{"compound": "ScMn2 Laves phase", "system": "no spin", "method": "DFT (r2SCAN)", "calculated bandgap [eV]": 0.00}
{"compound": "Bi2O2(SeO3)", "space_group": "Cmc21", "method": "hybrid DFT (HSE06)", "calculated bandgap [eV]": 3.32}
{"compound": "Tl5Ni2Cl9", "space_group": "C2/m, No. 12", "method": "r2SCAN+U", "calculated bandgap [eV]": 2.57}
{"compound": "Ca2CO4", "space_group": "Pnma, No. 62", "method": "DD-r2SCANH", "calculated bandgap [eV]": 8.90}
{"compound": "Sn2P2Se6 (tin selenohypodiphosphate)", "space_group": "R-3, No. 148", "method": "optB86b-vdW", "calculated bandgap [eV]": 0.78, "experimental value": "Sn2P2Se6 (Pc): band gap = 2.0 eV (77 K)"}
{"compound": "Pt2SI2", "space_group": "I4_1/amd, No. 141", "method": "hybrid DFT (HSE06)", "calculated bandgap [eV]": 1.89}
{"compound": "ScCo3Si2", "space_group": "P6/mmm, No. 191", "method": "DFT (PBE)", "calculated bandgap [eV]": 0.00}
{"compound": "Ag2BaGeS4", "space_group": "I-42m, No. 121", "method": "hybrid DFT (HSE06)", "calculated bandgap [eV]": 1.66, "experimental value": "band gap = 2.12 eV (tetragonal)"}
{"compound": "Hf2O2SeS", "space_group": "P2_1, No. 4", "method": "DFT (PBE)", "calculated bandgap [eV]": 2.59}
{"compound": "CaMn4O5", "space_group": "R-3m", "method": "r2SCAN+U", "calculated bandgap [eV]": 2.41}
{"compound": "LiBaP", "space_group": "P-6m2, No. 187", "method": "HSEsol", "calculated bandgap [eV]": 1.25}
{"compound": "GaOCl", "space_group": "Pca21", "method": "DD-RSH-CAM with spin-orbit coupling", "calculated bandgap [eV]": 6.45}
{"compound": "Cs2AgYCl6", "space_group": "Fm-3m, No. 225", "method": "r2SCAN+rVV10", "calculated bandgap [eV]": 4.45}
{"compound": "Ca4In2Te5", "space_group": "P-3m1, No. 164", "method": "hybrid DFT (HSE06)", "calculated bandgap [eV]": 0.88}
{"compound": "PbPtF6", "space_group": "R-3m, No. 166", "method": "DFT (PBE)", "calculated bandgap [eV]": 1.89}
{"compound": "RbMn2AsS", "space_group": "Cmmm, No. 65", "method": "hybrid DFT (HSE06)", "calculated bandgap [eV]": 2.03}
{"compound": "RbBePO4", "space_group": "Pna21", "method": "GW (G0W0 from r2SCAN)", "calculated bandgap [eV]": 8.72}
{"compound": "SbO2F", "space_group": "Cc, No. 9", "method": "r2SCANh", "calculated bandgap [eV]": 3.16}
{"compound": "ZrCo2Al5", "space_group": "I4/mmm, No. 139", "method": "DFT (r2SCAN)", "calculated bandgap [eV]": 0.00}
{"compound": "Ag2Mg2TeO6", "space_group": "C2/m, No. 12", "method": "hybrid DFT (HSE06)", "calculated bandgap [eV]": 2.62}
{"compound": "Ag3LuTe3", "space_group": "R-3c", "method": "r2SCAN+rVV10", "calculated bandgap [eV]": 0.56}
{"compound": "TlGa4AsP4", "space_group": "R3m, No. 160", "method": "hybrid DFT (HSE06)", "calculated bandgap [eV]": 0.59}
{"compound": "Ra2ThTiO6", "space_group": "Fm-3m, No. 225", "method": "r2SCANh", "calculated bandgap [eV]": 4.11}
{"compound": "BiOI (bismuth oxide iodide)", "space_group": "I4/mmm, No. 139", "method": "hybrid DFT (HSE06)", "calculated bandgap [eV]": 2.31, "experimental value": "BiOI (tetragonal, P4/nmm): band gap = 1.7 eV"}